PBE predicts that cubic AgW2O6 (Fm-3m) (remark: doubtful: it includes the strain energy of another functional's geometry) has a heat of formation of -1.85 eV per atom. r²SCAN+rVV10 gives trigonal Zr3Mo3C4Si2 (P-3m1) a near-Fermi-level density of states (DOS, window half-width ≈ 0.4 eV) of 0.460 states/eV per atom. r2SCAN gives orthorhombic MoTa2NbC4 (Pmm2) (under an applied pressure of 5 GPa) a near-Fermi-level density of states (DOS, window half-width ≈ 0.2 eV) of 0.576 states/eV per atom. PBEsol gives orthorhombic Cr2SeTe (Amm2) ((100)-plane biaxial strain: -1.5%) a V/N of 19.0 Å³/atom. PBEsol gives β-Ge3N4 (P63/m) ((0001)-plane biaxial strain: +0.5%) a me* of 0.24 m_e. PBE gives Heusler Ni2MnSn (Fm-3m) ((111)-plane biaxial strain: -0.75%) a near-Fermi-level density of states (DOS, window half-width ≈ 0.2 eV) of 0.622 states/eV per atom, a Fermi-surface average of vF of 4.644 10⁵ m/s, a spin polarisation of the electronic states near the Fermi level of -28.59 % and a maximum local spin moment of 3.836 Bohr magnetons. PBE predicts that rhombohedral VW2N3 (R32) has a near-Fermi-level density of states (DOS, window half-width ≈ 0.4 eV) of 0.490 states/eV per atom. PBE+D3(BJ) gives trigonal In4TeSe2S (P3m1) a lattice parameter a of 4.076 Å, a cell length c of 16.60 Å, a mass density of 5.401 g/cm3 and a mean nearest-neighbour distance of 2.681 Å. GFN1-xTB (tight binding) gives ZB InAs ((001)-plane biaxial strain: -0.8%) a strain energy of 0.481 meV/atom and an average in-plane stress (tensile positive) of -0.335 GPa. revPBE+D3(BJ) gives wurtzite AlN (P63mc) (-1% biaxial strain in the (10-10) plane) a V/N of 10.0 Å³/atom. When unstrained AlN (P63mc) is measured, the volume is 10.43 Å³/atom (diffraction). PBEsol predicts that tetragonal VNbO4 (I-4m2) (alternating spin-up and spin-down (101) planes) has a mass density of 4.888 g/cm3 and a mean nearest-neighbour distance of 1.965 Å. PBEsol predicts that trigonal GaAlNP (P3m1) has a V/N of 15.4 Å³/atom. PBE predicts that a two-dimensional (2D) nanosheet of SnBiSbTe4 (in-plane εxx = εyy = -3%) has a hole effective mass (harmonic mean over directions) of 0.168 m_e, a strain energy of 13.42 meV/atom and an average in-plane stress (tensile positive) of -3.150 N/m. r²SCAN+D3(BJ) gives hexagonal SiO2 (P6322) a computed smallest valence-to-conduction band gap at the same k-point of 6.254 eV. As measured, SiO2 (P42/mnm) has an optical gap of 8.75 eV (single crystal, 290 K, optical absorption threshold). PET-OMAD-S (machine-learned potential) predicts that defect stannite ZnGa2S4 has an energy per atom referenced to the I-4 atomic arrangement of 6.101 meV/atom. GFN1-xTB (tight binding) gives monoclinic Mo3ReS6Se2 (Cm) (under +4.5% shear between [100] and [010]) a near-Fermi-level density of states (DOS, window half-width ≈ 0.4 eV) of 0.238 states/eV per atom. PBE gives LiAlS2 (P3m1) a near-Fermi-level density of states (DOS, window half-width ≈ 0.4 eV) of 0.281 states/eV per atom. LDA gives cubic LaN (Fm-3m) (using the TmN cell parameters) a near-Fermi-level density of states (DOS, window half-width ≈ 0.2 eV) of 0.371 states/eV per atom. PET-OMat-S (machine-learned potential) predicts that tetragonal GeSn3O8 (P-4m2) has an incompressibility of 143 GPa. PBE gives rhombohedral AlSc3O6 (R3) (-3% strain applied along the [0001] axis) a ⟨ε⊥⟩ of 0.686 %. optB88-vdW predicts that SbTaCl8 (Cmmm) (at 1 GPa) has a computed VBM–CBM gap of 1.23 eV. PBEsol predicts that vacancy-ordered double perovskite Cs2SnCl6 ((001)-plane biaxial strain: -2%) has a strain energy of 1.621 meV/atom and an average in-plane stress (tensile positive) of -0.425 GPa. PBEsol gives rhombohedral Ba2OS (R-3m) a lowest optical phonon frequency at Γ (imaginary shown as negative) of 64.27 cm^-1, a mean electronic dielectric constant ε∞ of 4.917 and a directionally averaged long-wavelength refractive index of 2.217. PET-OMat-S (machine-learned potential) gives tetragonal MnFe2Ni9 (P4/mmm) ((001)-plane biaxial strain: +1.6%) a V/N of 11.3 Å³/atom. PBEsol predicts that trigonal YAlN2 (P3m1) (using the YScN2 cell parameters) has a hole effective mass (harmonic mean over directions) of 0.385 m_e. PBEsol gives Rh2O3(III)-type In2O3 a V/N of 12.5 Å³/atom. In experiments on In2O3 (R-3c), the volume is 12.61 Å³/atom (diffraction). WC predicts that HgZn4S3Se2 (Cm) (+2% biaxial strain in the (0001) plane, other dimensions held) has a strain energy of 7.787 meV/atom and an average in-plane stress (tensile positive) of 2.667 GPa. PBE gives SrSc2TiO6 (Imm2) a hole effective mass (harmonic mean over directions) of 1.684 m_e. PBEsol predicts that natroxalate (NaCO2) (-0.5% strain applied along the [010] axis) has a V/N of 11.8 Å³/atom. In experiments on unstrained NaCO2 (P21/c), the volume is 11.92 Å³/atom (295 K, diffraction). PBE predicts that clausthalite (PbSe) has a ν_VRH of 0.256, a longitudinal sound speed in the polycrystalline material of 3.242 km s⁻¹, a S-wave velocity of the polycrystalline material of 1.857 km s⁻¹ and a Debye temperature ΘD from the average sound velocity of 197.5 K. In experiments on it, the Poisson's ratio is 0.27 (polycrystal, PECS sintered), the longitudinal speed of sound is 3200 m/s (300 K, ultrasonic pulse-echo), the transverse speed of sound is 1750 m/s (300 K, ultrasonic pulse-echo) and the Debye temperature is 141 K (rock-salt). LDA predicts that cubic Cs2PdF6 (Fm-3m) has a me* of 2.42 m_e. r2SCAN gives LuGa2AlSe6 (R3) a mass density of 5.914 g/cm3, a mean nearest-neighbour distance of 2.524 Å, a lattice parameter a of 6.628 Å, a cell length c of 18.05 Å and an avg. NN distance at the Se site (4 neighbors) of 2.667 Å.